Computed values

1. aluminum antimonate (P-42₁m, No. 113): HSE06 calculated band gap 3.7 eV
2. Ni₃Sc (Pm-3m, No. 221): r2SCAN+rVV10 calculated band gap 0.0 eV
3. Cl₉Cu₂Rb₃ (C2/c, No. 15): HSE06 calculated band gap 1.8 eV
4. Ba4ZnScRuMoO12 (Pmmn): r2SCAN+U+rVV10 calculated band gap 1.3 eV
5. MnSiTi (P-62m, No. 189): r²SCAN calculated band gap 0.0 eV
6. BIrMn (Pm, No. 6): r²SCAN calculated band gap 0.0 eV
7. silver indium sulfide (Pnma, No. 62): HSE06 calculated band gap 1.3 eV [experimental value: AgInS2 (chalcopyrite, I-42d): band gap 1.87 eV (300 K)]
8. MgO₄Sc₂ (Pnma, No. 62): HSE06 calculated band gap 5.6 eV
9. CuLiTe (P4/nmm, No. 129): r2SCAN+rVV10 calculated band gap 1.6 eV
10. Al₂C (P6₃/mmc, No. 194), no spin: r2SCAN+rVV10 calculated band gap 0.1 eV
11. Ba₂BiGe₂ (P6₃/mmc, No. 194): r²SCAN calculated band gap 0.0 eV
12. AgInS₄Zn₂ (P-3m1, No. 164): r2SCANh calculated band gap 0.9 eV [experimental value: Ag0.5In0.5ZnS2 (alloy): optical gap 1.95 eV (solid solution of ZnS and AgInS2)]
13. O₄Se₂SrV₂ (P1, No. 1): r²SCAN calculated band gap 0.0 eV
14. GaSnSbSe5 (C2/m): r2SCAN+rVV10 calculated band gap 0.1 eV
15. TlCd5O(OH)6F5 (Pm): evGW0 calculated band gap 3.4 eV
16. CuN₂Tc (P-6m2, No. 187): HSE06 calculated band gap 0.9 eV
17. SZO (C222₁, No. 20): DD-r2SCANH with spin-orbit coupling calculated band gap 6.2 eV
18. Ag₂Ba₂Bi₂PbTe₄ (P-3m1, No. 164): HSE06 with spin-orbit coupling calculated band gap 0.4 eV
19. CuNdO₃ (R-3c, No. 167): HSE06 (remark: 4f levels left out) calculated band gap 1.9 eV
20. rutile magnesium fluoride (P4₂/mnm, No. 136): r2SCAN+rVV10 calculated band gap 8.1 eV [experimental value: band gap 12.4 eV (reflectance)]
21. monoclinic yttrium nickelate: r2SCANh calculated band gap 1.2 eV
22. defect chalcopyrite zinc gallium selenide: r2SCAN+rVV10 calculated band gap 2.1 eV [experimental value: band gap 2.2 eV (defect chalcopyrite, 298 K, approximate)]
23. Ba2MgMoO6 (Fm-3m): r²SCAN calculated band gap 2.5 eV [experimental value: band gap 2.7 eV (powder, diffuse reflectance)]
24. AlBi₂Cs₂Na (Ibam, No. 72): HSE06 calculated band gap 1.1 eV
25. BBiMnY₂ (P-1, No. 2): r2SCAN+rVV10 calculated band gap 0.0 eV
26. Sc3In2N5 (R-3m): r²SCAN calculated band gap 1.6 eV
27. Ga₂H₄K₃MnO₁₀ (P1, No. 1): HSE06 calculated band gap 2.0 eV
28. O₆PtY₂Zr (Cm, No. 8): r²SCAN calculated band gap 2.1 eV
29. CoNiTe₃ (P312, No. 149): r2SCAN+rVV10 calculated band gap 0.0 eV
30. CuSn2As2 (R-3m): rev-vdW-DF2 calculated band gap 0.0 eV
31. AlIrMgNaO₆ (R3, No. 146): HSE06 calculated band gap 1.3 eV
32. C38-type manganese aluminum germanide: GGA-PBEsol calculated band gap 0.0 eV [experimental value: band gap 0 eV (metallic, no gap)]